Computed values

- TaNbPt2S6Se2 in Cm, no. 8, biaxially strained by -4.5% in the (001) plane, cell otherwise fixed: rVV10 lowest optical phonon at the zone centre (negative if imaginary) 70.78 cm⁻¹
- CdZnSe2 in R3m, -2% biaxial strain in the (0001) plane: Stillinger-Weber (force field) volume 24.4 Å³/atom
- AlB2-type HfB2 in P6/mmm, no. 191, uniaxial strain ε = -1.5% along [11-20]: rev-vdW-DF2 volume 9.8 Å³/atom [expt.: unstrained HfB2 (P6/mmm): volume = 9.90 Å³/atom (diffraction)]
- CdInPSe in R3m, no. 160, uniaxial strain ε = -3% along [0001]: HSE06 theoretical band gap 1.25 eV
- LaPt2Ge2 in I4/mmm, no. 139, in the unit cell of LaNi2Ge2: HSE06 theoretical band gap 0.00 eV [expt.: unstrained LaPt2Ge2 (P21/c): band gap = 0 eV (a metal, no gap)]
- BeCd3Te3S in Cm, no. 8: AM05 theoretical band gap 1.06 eV
- SrCaIr2Fe2Sn4 in C222, no. 21: PBEsol (remark: not the ground state) volume 21.2 Å³/atom
- CsInBr3 in Imm2: r2SCAN static dielectric constant 5.1
- Hf2PdAu in Fm-3m, no. 225: TM density of states within about 0.2 eV of the Fermi level 1.015 states/eV per atom, mean Fermi velocity 4.416 10⁵ m/s
- YSbO3 in R3m, no. 160: PBEsol lowest optical phonon at the zone centre (negative if imaginary) 132.8 cm⁻¹, mean electronic relative permittivity 4.055, long-wavelength refractive index (mean over directions) 2.014, birefringence (extraordinary less ordinary index) -0.080
- ordered Cd0.25Zn0.75O in P-4m2, no. 115: PBEsol theoretical band gap 0.19 eV [expt.: Cd0.25Zn0.75O (alloy, P63mc): band gap = 2.46 eV (film, near-band-edge luminescence)]
- Hf2TaSe3Te3 in P3m1, no. 156, under biaxial strain of -1.5% in the (0001) plane: r2SCAN+D3(BJ) lattice constant a 3.698 Å, lattice constant c 19.74 Å, density 8.221 g/cm³, mean distance to the nearest neighbour 2.723 Å, shortest distance from Se to its first shell of neighbours 2.615 Å, longest distance from Se to its first shell of neighbours 2.659 Å
- HfSi2GeO8 in Cmm2, no. 35: r2SCAN-L volume 9.4 Å³/atom
- CsLaO2 in R3m, no. 160: HSE06+BSE refractive index at 589 nm with excitons 2.096
- Mo2IrRh in P4/mmm, no. 123, under biaxial strain of +0.8% in the (001) plane: MACE-MPA-0 (machine-learned potential) lowest optical phonon at the zone centre (negative if imaginary) 89.18 cm⁻¹
- Ti4VC4 in I4/m: HSE06 lowest optical phonon at the zone centre (negative if imaginary) 280.3 cm⁻¹